Computed values

compound & symmetry & case & functional & computed bandgap [eV] & experiment \\
\hline
Mn6Fe4CoGe & Amm2 & - & r2SCAN & 0.0 & - \\
Pt3Cu2 & P-3m1 & - & BEEF-vdW & 0.0 & - \\
Zr3NiCu2Al3 & P-62m & (10-10) slab, slab thickness = 5.6 Å & HSE06 & 0.0 & - \\
Ca5MgTeS5 & Cm & - & HSE06 & 3.1 & - \\
Zr3Fe2Cu & - & slab model of the (110) surface, approximately 9 Å thick, with Ag on the outermost Cu sites & HSE06 & 0.0 & - \\
InAlSe2 & Cc & (010) slab, slab thickness = 4.3 Å & HISS & 2.4 & - \\
Li2PtF6 & P42/mnm & - & mTASK & 3.6 & - \\
ZrSn2S4Se2 & C2/m & - & HSE06+D3 & 1.3 & - \\
AuGaSe2 & P42/m & (101) slab, slab thickness = 17.6 Å & HSE06 & 3.0 & - \\
Pt3Pd & P63/mmc & (0001) slab, slab thickness = 4.6 Å & PBEsol+DMFT & 0.0 & - \\
Mg2Au3Bi & P4/mmm & (101) slab, slab thickness = 9.5 Å & r2SCAN+SOC & 0.0 & - \\
Nb2FePtSn2 & I-42d & - & HSE06 & 1.1 & - \\
CaAgF3 & R3c & (11-20) slab, slab thickness = 8.9 Å & HISS & 5.1 & - \\
BaYNO & Pca21 & (100) surface, 3.6 Å film & HISS & 2.0 & - \\
MgLaY & - & slab model of the (100) surface, approximately 8 Å thick, with In on the outermost Mg sites & HSE12s+SOC & 0.0 & - \\
Ti3CuGa3 & C2/m & (001) slab, slab thickness = 13.4 Å & r2SCAN & 0.0 & - \\
CuCrS2 & R3m & - & r2SCAN & 0.5 & CuCrS2 (R3m): band gap 0.83 eV (nanostructure, UV-vis-NIR absorption) \\
BaGa5 & - & slab model of the (10-10) surface, approximately 8 Å thick, with Au on the outermost Ga sites & rMS-RPBEl & 0.0 & - \\
Sn4PSe3 & I4/mmm & (100) slab, slab thickness = 5.8 Å & PBEsol & 0.0 & - \\
Ru5Ni2 & R-3m & (11-20) slab, slab thickness = 6.6 Å & HSE06 & 0.0 & - \\
Sr3PbGe2Se8 & C2 & - & HSE06 & 2.4 & - \\
Ca5S4Se & C2/m & - & r2SCAN & 2.7 & - \\
Zr5TiZn6 & Cmmm & (010) slab, slab thickness = 6.9 Å & HSE12 & 0.0 & - \\
Ni3In & P63/mmc & - & HSE12s & 0.0 & band gap 0 eV (a metal, no gap) \\